Simulation summary

formula	space group	case	functional	remark	result	observed
(11-20)-oriented Ga2NAs surface	R3m	7.3 Å slab	revPBE+D3(BJ)	doubtful: it includes the strain energy of another functional's geometry	surface energy γ 0.62 J/m^2	-
Pb5HfTi4O15	Cm	neutral Ti-on-Pb antisite (site 2 of 5), 25-atom cell	DFT (r2SCAN)	doubtful: the moment doesn't fit the electron count, so bands are partly filled on this k-mesh	cell spin magnetic moment 1.579 μB; maximum site-projected spin moment 1.108 μB	-
Ga2AlSb3	P3m1	(11-20) surface, 8.8 Å film	DFT-PBE	-	valence band maximum below the vacuum level 4.64 eV	-
GaAlAs2	R3m	neutral antisite arsenic on the gallium sublattice (As_{Ga}) (site 2 of 2), 32 atoms per supercell	DFT (r2SCAN)	-	cell spin magnetic moment 0.001 μB; maximum site-projected spin moment 0.000 μB	-
AlGa3As4	Pm-3m	aluminum-site mercury (Hg_{Al}), on 1 of 4 sublattice sites	DFT-PBEsol	-	DOS within ~0.4 eV of EF 0.501 states/eV per atom	-
(100)-oriented HfTiN surface	Pmn21	4.7 Å slab	AM05	-	DOS within ~0.2 eV of EF 0.996 states/eV per atom	-
(010)-oriented AgAu2 surface	Immm	6.1 Å slab	DFT-PBEsol	-	WF 4.99 eV	-
(11-20)-oriented MgZnO2 surface	R3m	9.8 Å slab	DFT-PBE	-	mean nearest-neighbour distance 1.945 Å; slab thickness between the outermost nuclei 8.203 Å; minimum distance between any two atoms 1.868 Å	-
Cs4CdAsP	R3m	(11-20) surface, 12.4 Å film	DFT-PBEsol	-	conduction band minimum below the vacuum level 1.83 eV	-
GeBi2Se2Te2	R3m	-	rev-vdW-DF2	-	lattice parameter a 4.234 Å; lattice constant c 40.39 Å; ρ 7.180 g/cm³; mean nearest-neighbour distance 2.949 Å; average interlayer spacing 13.46 Å	-
ThTe3	P21/m	atomically thin sheet, 2-layer-thick film	DFT (LDA)	-	conduction band minimum below the vacuum level 5.12 eV	-
(11-20)-oriented Cd4HgS5 surface	R3m	4.1 Å slab	DFT (r2SCAN)	-	mean nearest-neighbour distance 2.465 Å; slab thickness between the outermost nuclei 2.522 Å; minimum distance between any two atoms 2.455 Å	-
α-SnSe	-	atomically thin sheet, 1L	rev-vdW-DF2	-	conduction band minimum below the vacuum level 3.54 eV	SnSe (orthorhombic (GeS-type, Pnma)): electron affinity 4.03 eV ((100) face, photoemission plus optical absorption)
La2YAlO6	R-3	oxygen-site nitrogen (N_{O}), with 8.33% nitrogen	DFT-PBE	-	theoretical largest gap near EF 2.995 eV; theoretical energy gap between occupied and unoccupied states 0.599 eV	-
(100)-oriented monoclinic WP2 surface	-	7.4 Å slab	rev-vdW-DF2	-	theoretical electronic band gap 0.00 eV	bulk WP2 (Cmc21): band gap 0 eV (a metal, no gap)
Pd4Se4TeS3	P1	-	DFT-PBEsol	-	Te–neighbour distance averaged over the 3 closest atoms 2.562 Å	-